Computed values

GGA-PBE run on Mg₄SeTe₃ (P3m1), (0001)-plane biaxial strain: +0.5% finished: ε_s = 8
GGA-PBEsol run on ZrHfO₄ (P4̄m2), +1.6% uniaxial deformation along [110], cell otherwise fixed finished: ε_s = 88 [experimental value: Hf0.5Zr0.5O2 (orthorhombic Pca2_1 (ferroelectric), Pca21): static permittivity 32 (film, 10 nm, 300 K, capacitance-electric field measurement)]
revPBE run on 2H-SiC (P63mc) finished: ε_s = 11 [experimental value: SiC (phase not stated): static permittivity 9.72 (300 K)]
r²SCAN run on rock-salt LiBr (Fm-3m) finished: ε_s = 14 [experimental value: static permittivity 13.2 (single crystal, 293 K, at 1 kHz)]